Simulation summary

hexagonal ZrO (P$\bar{6}$2m) by HSE06 => calculated band gap 0.00 eV
Ta2NbC3 (P-3m1) by PET-OMAD-S (machine-learned potential) => shear modulus (Hill average) 148.1 GPa, Young's modulus (Hill average) 380.7 GPa, elastic constant C11 484.9 GPa, elastic constant C12 178.4 GPa, elastic constant C13 224.5 GPa, elastic constant C33 431.7 GPa
Ag4 Ga1 Sn1 (C2/m), neutral missing Ga atom (VGa), 24-atom cell by LDA => density of states within about 0.4 eV of the Fermi level 0.307 states/eV per atom
Ag4 La5 Sn1 (110) surface (P4/mmm), 10.5 Å film by PBEsol => calculated band gap 0.00 eV
Au5 Sr1 Zn1 (I$\bar{4}$m2) by HSE06 => calculated band gap 0.00 eV
Ga4 In1 La2 Pt3 (P$\bar{4}$m2), neutral antisite Ga on the La sublattice (GaLa), 30-atom cell, from the pure elements by r2SCAN => defect formation energy 4.21 eV
Ag1 Li1 Ni4 Zr4 (P4/m) by HSE03 => calculated band gap 0.00 eV
B2 Ba2 O6 Sr1 (C2/m), neutral Li interstitial defect (Li$_\text{i}$), 33-atom cell by optB88-vdW (remark: doubtful) => net spin moment of the cell 0.114 μB, largest spin moment on one atom 0.024 μB
Cl6 Cs1 V1 (F$\bar{4}$3m), Sn substituting for vanadium (Sn$_\text{V}$), 1 in 4 by PBEsol+U (remark: doubtful) => net spin moment of the cell 0.000 μB, largest spin moment on one atom 0.000 μB
Au2 Ca7 Pd2 (010) surface (Imm2), 22.9 Å film by r2SCAN => work function 3.06 eV
MnCo5Ga2 (I4/mmm), (100) surface, 8.0 Å film by HISS (remark: doubtful: it includes the strain energy of another functional's geometry) => surface energy 1.23 J/m2
Ba1 Ca4 Sr8 (100) surface (I4/m), 7.4 Å film by PBEsol => density of states within about 0.2 eV of the Fermi level 1.364 states/eV per atom
CdZn3S4 (R3m), neutral S vacancy (site 1 of 4), 32-atom cell by r²SCAN+D3(BJ)-ATM => calculated widest gap near the Fermi level 1.952 eV, calculated gap between filled and empty levels 1.952 eV; vs lab value: Cd0.25Zn0.75S (alloy, P63mc): band gap 3.2 eV (film, optical absorption)
Ge5 Pt5 Ta4 (P1) by SCAN0 => calculated widest gap near the Fermi level 2.474 eV, calculated gap between filled and empty levels 2.474 eV
Hg1 S3 Zn2 (Cmc2$_{1}$) by PBEsol => calculated smallest direct gap 0.795 eV
As2 O3 (C2), Ge substituting for As (GeAs), 1 in 12 by rVV10 => net spin moment of the cell 1 μB, largest spin moment on one atom 0.131 μB